wurtzite HgTe | Stillinger-Weber (force field) | volume: 33.7 Å³/atom; vs observed: HgTe (F-43m): volume = 33.70 Å³/atom (diffraction)
tetragonal intermetallic TaRhCo₂ in P4/mmm, -0.75% (100) biaxial strain | PET-OMat-S (machine-learned potential) | volume: 12.9 Å³/atom
monoclinic intermetallic Co₂CuAl₃ in C2/m, -1.2% (001) biaxial strain | PBE | volume: 12.5 Å³/atom
monoclinic WMo₃S₆Se₂ in Cm | GFN1-xTB (tight binding) (remark: doubtful: it relaxed to a cell whose proportions differ from the given one's by over 8%) | volume: 18.0 Å³/atom
GaScO3 in R-3c | WC | volume: 11.5 Å³/atom
trigonal barium strontium titanium oxide (BaSr₂Ti₃O₉) in P3̄m1, -0.5% (0001) biaxial strain | SevenNet-0 (machine-learned potential) | volume: 12.5 Å³/atom
InAlO3 in P63/mmc, +0.5% biaxial strain in the (0001) plane | PET-MAD-S 1.6 (machine-learned potential) | volume: 10.9 Å³/atom
BaCaSn2O6 in P4mm | PBE | volume: 14.2 Å³/atom
tetragonal lead tin ruthenium oxide (Pb₃SnRu₂O₉) in P4/mmm, -2% (100) biaxial strain | PBEsol | volume: 12.4 Å³/atom
monoclinic copper zinc manganese oxide (CuZn₂Mn₉O₁₆) in C2 | PBE+U | volume: 11.4 Å³/atom
tetragonal intermetallic TiTaAl₆ in P4/mmm, -0.5% (001) biaxial strain | PET-MAD-S 1.6 (machine-learned potential) | volume: 15.5 Å³/atom
geikielite (MgTiO₃) | PBE | volume: 10.5 Å³/atom; vs observed: volume = 10.26 Å³/atom (diffraction)
tetragonal hafnium titanium oxide (HfTiO₄) in P4̄2₁m | SevenNet-0 (machine-learned potential) | volume: 11.7 Å³/atom
monoclinic Ge₃Si in C2/m, -3% (001) biaxial strain | r²SCAN+rVV10 | volume: 21.1 Å³/atom
trigonal Mo₂SSe₃ in P3m1 | r²SCAN+rVV10 | volume: 20.0 Å³/atom
L21 CrCo₂Si | SevenNet-l3i5 (machine-learned potential) | volume: 11.2 Å³/atom